Simulation summary

## Ge2Si (C2/m), pressure: 8 GPa
GGA-PBE results
cell parameter a: 12.86 angstrom
b-axis length: 3.887 angstrom
unit cell dimension c: 5.486 angstrom
density: 4.640 g/cm³
⟨dNN⟩: 2.341 angstrom
shortest center-to-vertex distance in the Si coordination polyhedron: 2.300 angstrom

## GeSi4C5 (I-4m2), constrained to the SnSi4C5 lattice
r2SCAN meta-GGA results
conduction-band effective mass: 0.30 m_0

## In4N3P (P3m1)
GGA-PBEsol results
ΔHf: 0.04 eV per atom

## Ti2S3Se (P3m1), -2.4% biaxial strain in the (0001) plane
r²SCAN+rVV10 results
near-Fermi-level density of states (DOS, window half-width ≈ 0.2 eV): 0.229 states/eV per atom

## yttrium gallium oxide (YGaO3) (R-3c)
WC results
hole eff. mass (directional harmonic avg.): 1.162 m_0

## Ti2Sn2S7Se (P3m1), +1.2% uniaxial strain along [1-100]
DFT-LDA results
strain energy: 1.151 meV atom⁻¹
uniaxial stress σ (positive in tension): 1.556 GPa

## GeAsSe, atomically thin sheet
GGA-PBEsol results
ΔHf: -0.11 eV per atom

## scandium vanadium aluminum carbide (ScVAlC) (P-6m2), ε = -3% along [11-20], all other strain components zero
PET-OMat-S (machine-learned potential) results
strain energy: 8.665 meV atom⁻¹
uniaxial stress σ (positive in tension): -6.544 GPa

## CsCl-type HgLi (Pm-3m)
PBE+D3 results
ΔHf: -0.41 eV per atom
expt.: formation enthalpy = -0.451 eV/atom

## germanium diselenide (GeSe2) (I-42d)
r2SCAN meta-GGA results
remark: doubtful
conduction-band effective mass: 0.83 m_0

## LaSb2FeO6 (R3)
PET-OMat-S (machine-learned potential) results
remark: doubtful: it relaxed to a cell whose proportions differ from the given one's by over 8%
B0: 61 GPa

## trinickel silicide (Ni3Si) (Pm-3m), (001) in-plane biaxial strain of -1%
WC results
computed Eg: 0.00 eV
expt.: unstrained Ni3Si (Pm-3m): band gap = 0 eV (metallic, no gap)

## La-Sc-Ga compound La2ScGa9 (P-3m1)
PET-OMAD-S (machine-learned potential) results
V/N: 19.8 Å³ per atom

## cubic PbTiO3 (Pm-3m), started as Pm-3m
GGA-PBE results
remark: doubtful: it includes the strain energy of another functional's geometry
relative energy E_rel (reference: P4mm structure): 25.97 meV atom⁻¹

## copper indium telluride (CuIn5Te8) (C2)
PET-OMat-S+D3(BJ) (machine-learned potential) results
V/N: 33.4 Å³ per atom

## gallium aluminum antimonide (Ga3AlSb4) (Cm)
GGA-PBEsol results
avg. NN distance at the Sb site (4 neighbors): 2.651 angstrom

## iridium zinc carbide (Ir2ZnC2) (I4/mmm)
SevenNet-l3i5 (machine-learned potential) results
remark: doubtful: it relaxed to a cell whose proportions differ from the given one's by over 8%
lowest Γ-point phonon frequency excluding acoustic modes (imaginary reported as negative): 59.28 cm⁻¹

## Pd2GeSi (P4mm), applied [110]–[001] shear of +0.75%
r2SCAN meta-GGA results
near-Fermi-level density of states (DOS, window half-width ≈ 0.2 eV): 0.224 states/eV per atom
mean Fermi speed: 7.915 10⁵ m/s
strain energy: 0.192 meV atom⁻¹
shear stress: 0.533 GPa

## manganese nickel titanium oxide (MnNiTi2O6) (R3)
HSEsol results
net spin moment: 0.30 Bohr magnetons per atom

## orthorhombic silver aluminate
GGA-PBEsol results
remark: without LO-TO splitting
highest-frequency Γ mode without LO–TO splitting: 851 cm⁻¹
expt.: AgAlO2 (3-layer polytype, R-3m): highest zone-centre phonon = 711 cm⁻¹ (powder, Raman)

## CuPt-ordered Ga2AsSb (R3m), pressure: 3 GPa
GGA-PBEsol results
near-Fermi-level density of states (DOS, window half-width ≈ 0.2 eV): 0.021 states/eV per atom

## defect chalcopyrite cadmium thioaluminate (I-4), (110) in-plane biaxial strain of +2.4%
r2SCAN meta-GGA results
computed Eg: 3.14 eV
expt.: unstrained CdAl2S4 (tetragonal, I-4): band gap = 4.2 eV (approximate)

## Ba-K compound BaK3 (Fm-3m)
r2SCAN meta-GGA results
near-Fermi-level density of states (DOS, window half-width ≈ 0.2 eV): 1.108 states/eV per atom

## Sr2RuNbO6 (I4/m)
GGA-PBE results
cell parameter a: 5.642 angstrom
unit cell dimension c: 8.046 angstrom
density: 6.032 g/cm³
⟨dNN⟩: 2.131 angstrom